Calculated properties

When Al2S3 (space group C2/m) is calculated with r2SCAN meta-GGA, the volume per atom is 18.0 Å3/atom.

When AgGaSTe (space group I212121, no. 24) is calculated with DFT (PBEsol) (remark: doubtful), the hole effective mass (harmonic mean over directions) is 0.170 m0.

We ran HISS on ordered Cd0.4Hg0.6Te (space group R3m, no. 160) and found that its calculated direct gap E_g,dir is 0.742 eV and its hole effective mass (harmonic mean over directions) is 0.124 m0.

We ran AM05 on FeOSe2Y (space group C2/m, no. 12) (remark: doubtful: it includes the strain energy of another functional's geometry) and found that its formation enthalpy is -1.59 eV/atom.

When BaBi (space group P-6m2, no. 187) is calculated with DFT (PBEsol), the bulk modulus K is 28 GPa.

We ran DFT (PBEsol) on Y3TiB8 (space group P6/mmm) and found that its density of states within about 0.4 eV of the Fermi energy is 0.324 states/eV per atom, its G_VRH is 171.6 GPa, its E_VRH is 392.6 GPa, its C11 is 418.9 GPa, its C12 is 44.18 GPa and its C13 is 94.65 GPa.

When CsAgHfF6 (space group P312) (+6.75% shear strain between [1-100] and [11-20]) is calculated with vdW-DF-cx, the calculated direct gap E_g,dir is 3.502 eV.

When La2Co4ZnGe3 (space group P-4m2) is calculated with DFT (PBEsol), the density of states within about 0.2 eV of the Fermi energy is 0.933 states/eV per atom, the G_VRH is 37.99 GPa, the E_VRH is 103.9 GPa, the C11 is 170.5 GPa, the C12 is 95.87 GPa and the C13 is 121.3 GPa.

We ran r2SCAN meta-GGA on CaMnRhSi2 (space group I-4m2, no. 119) (remark: without LO-TO splitting) and found that its highest Γ-point phonon frequency is 356 cm-1.

When ordered In0.5Ga0.5P0.75Sb0.25 (space group Amm2, no. 38) is calculated with HSE06 hybrid DFT, the volume per atom is 25.0 Å3/atom.

When alpha-SnS (space group Pnma) (-1.2% biaxial strain in the (010) plane) is calculated with r2SCAN meta-GGA, the calculated energy band gap is 1.16 eV. Measurements on unstrained SnS (orthorhombic (GeS-type, Pnma)) find a band gap of 1.16 eV (single crystal, 20 K, x-polarised optical absorption).

When lead(II) oxide (space group P42/mnm, no. 136) is calculated with B3LYP, the calculated energy band gap is 0.98 eV. Measurements on PbO (tetragonal alpha-PbO, P4/nmm) find a band gap of 1.9 eV (optical measurement).

We ran DFT (PBEsol) on paramontroseite vanadium dioxide (ε_biax = -2% in the (001) plane) and found that its frequency of the lowest Γ-point optical mode (negative values denote imaginary frequencies) is 76.42 cm-1.

We ran HSE06 hybrid DFT on ordered TiAgCuIn0.5Al0.5 (space group P-4m2, no. 115) and found that its volume per atom is 15.9 Å3/atom.

We ran DFT (PBEsol) on Cu2Hf (space group I4/mmm, no. 139) and found that its formation enthalpy is -0.13 eV/atom.

We ran r2SCAN meta-GGA on AlGaPbSe4 (space group P4/nbm, no. 125) (remark: without LO-TO splitting) and found that its highest Γ-point phonon frequency is 397 cm-1.

We ran DFT (PBEsol) on Ca2PdRh (space group Fm-3m, no. 225) and found that its volume per atom is 19.8 Å3/atom.

When RuO2 (space group Pa-3) is calculated with mBEEF, the density of states within about 0.4 eV of the Fermi energy is 0.499 states/eV per atom.

We ran DFT-LDA on BaCaCu2Ag2 (space group P-3m1) and found that its volume per atom is 22.0 Å3/atom.

We ran r2SCAN meta-GGA on Cs2Pd2PtSe4 (space group Fmmm, no. 69) (ε_biax = +0.75% in the (010) plane) and found that its distance from Cs to its farthest first-shell neighbor is 4.386 Å and its perpendicular strain ε_⊥ along the (010) normal is -0.509 %.

We ran HSE06 hybrid DFT on Mg2Nb2Se7 (space group C2/m, no. 12) (remark: without LO-TO splitting) and found that its highest Γ-point phonon frequency is 314 cm-1.

We ran DFT (PBEsol) on Sc2SeTe2 (space group Cc, no. 9) and found that its volume per atom is 27.2 Å3/atom.

When tantala (space group Cmmm, no. 65) (sheared by +3.6% between the [100] and [010] axes) is calculated with PET-OMat-S (machine-learned potential), the energy relative to the unstrained structure is 0.897 meV atom⁻¹ and the shear stress is 0.541 GPa.

When Ti2BTe (space group R-3m) is calculated with SCAN, the density of states within about 0.2 eV of the Fermi energy is 0.591 states/eV per atom and the average electron speed at the Fermi level is 3.607 10⁵ m/s.

When ordered In0.5Ga0.5As0.5Sb0.5 (space group Pmm2, no. 25) (-3% uniaxial strain parallel to [100]) is calculated with MACE-MPA-0+D3(BJ) (machine-learned potential), the energy relative to the unstrained structure is 4.074 meV atom⁻¹ and the uniaxial stress (tension positive) is -1.536 GPa.

When ordered Ba0.875Sr0.125O (space group P-6m2, no. 187) is calculated with r2SCAN meta-GGA, the average electron effective mass is 0.59 m0.

We ran DFT (PBEsol) on AgCl6CuInTl (space group R3, no. 146) and found that its volume per atom is 27.4 Å3/atom.

We ran TPSSh on Al2AsBi (space group C222, no. 21) (same cell size and shape as Al2AsSb) and found that its calculated energy band gap is 1.28 eV.

When NbV3Au4Al4 (space group C2/m) is calculated with PBEsol+DMFT (remark: not the ground state), the calculated energy band gap is 0.00 eV.

When FeRu3Ga12 (space group Amm2) (+2.4% biaxial strain in the (001) plane) is calculated with HSE06 hybrid DFT, the calculated energy band gap is 0.79 eV.

When AlGePt2 (space group Pmc21, no. 26) is calculated with DFT (PBEsol), the calculated energy band gap is 0.00 eV.

We ran HSE06 hybrid DFT on Pd3Ag (space group Pmm2) and found that its volume per atom is 15.6 Å3/atom.